DFT results

| Crystal | Space group | System | experiment | Theory | Remark | Result |
|---|---|---|---|---|---|---|
| Ti3SnO8 | Cmmm | - | - | HSE | - | atomic volume 10.7 Å^3/atom |
| tetragonal La₅AgSe₈ (lanthanum silver selenide) | I4̄ | - | - | r²SCAN+rVV10 | - | ΔEf -2.11 eV/atom |
| hafnon (hafnium silicate) | - | - | thermal conductivity = 11 W/(m K) (polycrystal, 295 K) | Boltzmann equation in r²SCAN | - | coherence fraction κC/(κP + κC) at room temperature from r2SCAN BTE calculations 2.00 %; max-to-min anisotropy ratio of the phonon thermal conductivity at room temperature from r²SCAN BTE calculations 1.15; worst-direction phonon thermal conductivity kph at room temperature (Boltzmann transport, r2SCAN) 19.33 W/(m·K); average frequency-normalised phonon linewidth at room temperature (Boltzmann transport, r2SCAN) 1.00 %; κl,avg at room temperature (r²SCAN) 20.29 W/(m·K) |
| monoclinic iron(II) thiocyanate | C2/m | - | - | r²SCAN | - | 1/α at 30.4 nm (TDDFT) 40.7 nm; 1/α at 58.4 nm (TDDFT) 12.6 nm; TD-DFT reflectivity R at λ = 30.4 nm 0.30 %; TD-DFT reflectivity R at λ = 58.4 nm 8.24 % |
| rhombohedral Zn₅Se₄S | R3m | - | - | r²SCAN | - | G 31 GPa; Young's modulus 81 GPa |
| cubic MgFeCr₄O₈ (magnesium iron chromium oxide) | F4̄3m | - | - | r²SCAN+U, with HSE06's ε∞ | - | total (electronic + ionic) dielectric constant 11.3 |
| tetragonal SrTa₄O₆ (strontium tantalum oxide) | P4/mmm | - | - | r²SCAN | - | net magnetic moment μ 0.00 μB per atom |
| rhombohedral SrGeN | R3̄m | - | - | r²SCAN+rVV10 | - | atomic volume 20.6 Å^3/atom |
| rhombohedral CdAlSbTe | R3m | - | - | HSE | - | calculated band gap 1.70 eV |
| orthorhombic lithium metagermanate | Cmc2₁ | - | - | DD-RSH-CAM with spin-orbit coupling | - | calculated difference between the lowest direct and fundamental band gaps (E_dir − Eg) in DD-RSH-CAM 0.01 eV |
| tetragonal TaNb₄C₄ (tantalum niobium carbide) | I4/m | - | - | r²SCAN+rVV10 | - | bandwidth of hyperbolic dispersion 0.00 eV; chroma C* 3; CIELAB lightness 78; CIELAB red–green component 3; b* (yellowness/blueness) 0.0; minimum ħω_p over polarizations 3.84 eV |
| orthorhombic Li₅InS₄ (lithium indium sulfide) | Pmmn | - | - | AMSET without the carriers' screening of phonons (r²SCAN's bands fitted to HSE06's, with spin-orbit coupling) | - | μn at 600 K from AMSET 15 cm²/Vs; n-type PF_max at 600 K calculated with AMSET 1.7 μW/(cm K²); Seebeck coefficient calculated with AMSET at 600 K and an electron concentration of 10¹⁹ cm⁻³ -256 μV K⁻¹; ZT at optimal n-type doping (T = 600 K, assumed κL) 0.09; AMSET electron mobility along the second-best axis at 600 K 16 cm²/Vs; electron POP scattering rate at 600 K (undoped crystal) 271.4 per ps |
| chalcopyrite silver aluminum selenide | - | - | - | perturbation theory (r²SCAN) | - | high-frequency dielectric constant ε∞ used in the AMSET calculation 6.1 |
| cubic Ba₃BiO (barium bismuth oxide) | Pm3̄m | - | - | the bands' velocities (r²SCAN, with PBEsol's spin-orbit correction) | - | ωp (r2SCAN + SOC correction, if any) 3.32 eV |
| cubic barium stannate | - | - | volume = 13.87 Å³/atom (diffraction) | r²SCANh | - | atomic volume 14.0 Å^3/atom |
| monoclinic sodium chromium pyrophosphate | C2 | (0 2 1) slab | - | r²SCAN+U | may be polar | specific surface energy 1.10 J m⁻² |
| tetragonal lanthanum copper oxysulfide | P4/nmm | - | band gap = 3.1 eV (298 K), band gap = 3.1 eV (ZrCuSiAs type, direct) | HSE | - | calculated minimum vertical gap between the valence and conduction bands 2.89 eV; calculated band gap with SOC 2.89 eV |
| alpha-molybdenum disilicide | I4/mmm | - | - | G₀W₀@r²SCAN | - | hot-electron lifetime at 2 eV (G0W0) 21.7 fs; G0W0 electron inelastic scattering length at 2 eV 12.6 nm; G0W0 electron inelastic scattering length at 5 eV 3.3 nm; G0W0 hole lifetime at 2 eV 20.8 fs; inelastic mean free path (IMFP) of 2 eV holes from G₀W₀ 8.13 nm |
| trigonal CaMg₅Sb₄ (calcium magnesium antimonide) | P3̄m1 | - | - | r²SCAN+rVV10 | - | r2SCAN phonon thermal conductivity in the a direction at room temperature from Boltzmann transport theory 1.78 W/(m·K); component of the lattice thermal conductivity tensor along b at room temperature (DFT-r2SCAN, BTE) 1.78 W/(m·K); lattice thermal conductivity κL in the c direction at room temperature from the phonon BTE with the r2SCAN functional 1.85 W/(m·K); mean free path above which phonons carry half of the heat at room temperature (Boltzmann transport, r²SCAN) 11.6 nm; lattice contribution to the thermal conductivity at room temperature (directional average, single isotope per element, r2SCAN + BTE) 1.83 W/(m·K); four-phonon (4ph) share of scattering among the phonons responsible for heat transport at room temperature from the Peierls–Boltzmann equation in r2SCAN 13.0 % |
| orthorhombic Cu₁₃Al₃ intermetallic | Amm2 | (1 0 0) slab | - | r²SCAN | - | specific surface energy 1.63 J m⁻² |
| Cu3SeBr2 | Imm2 | - | - | r²SCAN with the coupling to phonons | - | r2SCAN electronic specific heat coefficient γ, including any spin-orbit correction 9.36 mJ/(mol K²) |
| orthorhombic CsHoCdTe₃ (cesium holmium cadmium telluride) | Cmcm | - | - | r²SCAN+rVV10 | - | largest principal value of the r2SCAN BTE lattice thermal conductivity tensor at room temperature 1.61 W/(m·K) |
| ilmenite zinc metastannate | - | - | - | GLLB-SC | - | calculated minimum direct gap minus fundamental gap from GLLB-SC 0.05 eV |
| B3 calcium telluride | - | - | - | r²SCAN+rVV10 | - | min. optical phonon freq. (Γ point) 182 cm-1; maximum phonon frequency ω_max at Γ (with NAC) 224 cm-1; mean infrared-active phonon frequency 182 cm-1 |
| orthorhombic Ca₃AlSb₃ (calcium aluminum antimonide) | Pnma | - | band gap = 0.65 eV | HSE | - | calculated minimum vertical gap between the valence and conduction bands 0.76 eV; calculated band gap with SOC 0.56 eV |
| monoclinic Lu₅Re₂O₁₂ (lutetium rhenium oxide) | C2/m | - | - | r²SCAN | - | ΔEf -3.15 eV/atom |
| tetragonal Be₂SeS | P4̄m2 | - | - | HSE | - | lattice thermal conductivity along the most conductive direction at room temperature from the Boltzmann transport equation with HSE06 92.94 W/(m·K) |
| hexagonal Mn₆Si₂B | P6̄2m | - | - | r²SCAN+DMFT at 600 K with a fixed double counting, paramagnetic, from the conductivity under 0.5 eV | - | DMFT plasma frequency from the optical conductivity below 0.5 eV 3.81 eV |
| monoclinic Cu₂InS₃ (copper indium sulfide) | Cc | (0 1 0) slab | - | r²SCAN+rVV10 | - | work function φ 5.70 eV |
| ScHfGaGe3 | Amm2 | - | - | the Boltzmann equation for a metal (r²SCAN, scaled by Ziman's formula, with PBEsol's spin-orbit correction) | - | electrical resistivity due to phonon scattering at 77 K in the Ziman approximation, using r2SCAN with any correction for spin-orbit interaction 3.28 micro-ohm cm |
| hexagonal Nb₂Mn₃Al intermetallic | P6₃/mmc | wavelength: 633, thickness: 10 | - | r²SCAN | - | minimum ħω_p over polarizations 1.26 eV; median-to-maximum ratio of the plasma frequencies along the three principal axes 0.75; reflectance (633 nm) 60 %; negative of the ratio of the real to the imaginary part of the permittivity at 633 nm 0.01; CIELAB lightness 80; CIELAB red–green component 2 |
| tetragonal Pt₄Au₅ intermetallic | I4/mmm | (1 0 9) slab | - | r²SCAN+rVV10 | - | specific surface energy 1.58 J m⁻² |